Simulation summary

r2SCAN0 gives Sc2AlN3 in I4/mmm, #139 (+3% strain along the [110] axis, no transverse cell relaxation) a calculated Eg (direct) of 2.576 eV.

PBE+D3(BJ) gives rock salt MgO an atomic volume of 9.6 Å3/atom. Experiment gives it a volume of 9.35 Å³/atom (300 K, diffraction).

GGA-PBE predicts that PtCu3Al4 in P4/mmm, #123 (biaxial ε∥ = +1.5%, (001) plane) has a D(E) averaged from about 0.2 eV below to about 0.2 eV above EF of 0.260 states/eV per atom.

GGA-PBEsol predicts that Ta2O5 in Pmmn, #59 (biaxial ε∥ = +1%, (100) plane) has an a of 3.817 Å, a b of 13.14 Å, a lattice parameter c of 3.905 Å, a mass per unit volume of 7.489 g/cc, an avg. NN distance rNN of 1.912 Å and a minimum first-shell coordination distance d_min of O of 1.875 Å. In experiments on unstrained Ta2O5 (phase not stated), the density is 8.2 g/cm³ (given as specific gravity).

PBE+D3(BJ) predicts that 1T-TiSe2 in P-3m1, #164 (biaxial ε∥ = +1%, (0001) plane) has an a of 3.517 Å, a lattice parameter c of 5.828 Å, a mass per unit volume of 5.475 g/cc, an avg. NN distance rNN of 2.548 Å, a minimum first-shell coordination distance d_min of Se of 2.548 Å and a d_max from Se to its first coordination shell of 2.548 Å. Experiment gives unstrained TiSe2 (1T, P-3m1) a = 3.537, c = 6.007 Å (powder). Experiment gives unstrained TiSe2 (hexagonal, P-3m1) a density of 5.26 g/cm³.

GGA-PBE predicts that Sr2ZrTiO6 in P4/mmm, #123 has an atomic volume of 13.4 Å3/atom.

PBE+D3(BJ) gives AuCuSn2 in Pnnm, #58 (biaxial ε∥ = -1.5%, (100) plane) a D(E) averaged from about 0.2 eV below to about 0.2 eV above EF of 0.324 states/eV per atom, an energy relative to the unstrained structure of 4.667 meV/atom and an average in-plane normal stress (+ tensile, − compressive) of -2.427 GPa.

LDA gives GaAlBN3 in Cm (at 16 GPa) an atomic volume of 8.5 Å3/atom.

PBE0@PBE gives Ga3AlP4 in Amm2 (+1% biaxial strain in the (001) plane) a calculated bandgap energy of 2.89 eV.

GGA-PBE predicts that cubic SrVO3 (biaxial ε∥ = -0.5%, (110) plane) has a D(E) averaged from about 0.2 eV below to about 0.2 eV above EF of 0.341 states/eV per atom, an energy relative to the unstrained structure of 0.754 meV/atom and an average in-plane normal stress (+ tensile, − compressive) of -1.838 GPa.

MACE-MPA-0 (machine-learned potential) gives NbCuCoAg in Pmmm a ΔHf of 0.25 eV/atom.

r²SCAN predicts that Pb2SSe in P4/mmm, #123 (P = 1 GPa) has an atomic volume of 27.6 Å3/atom.

Stillinger-Weber (force field) gives Hg2Zn3S2Se3 in R3m, #160 (remark: without LO-TO splitting) a highest-frequency Γ mode without LO–TO splitting of 427 cm-1.

HSE predicts that BeZn3S3Se in R3m, #160 has a calculated bandgap energy of 3.11 eV.

LDA gives Cu2InAlO4 in C2/m (-0.8% uniaxial strain along [010]) (remark: doubtful) a directionally averaged hole effective mass (harmonic mean) of 2.039 m0.

GGA-PBEsol gives Ga3AlB2N6 in Cm (at 2.5 GPa) an atomic volume of 9.2 Å3/atom.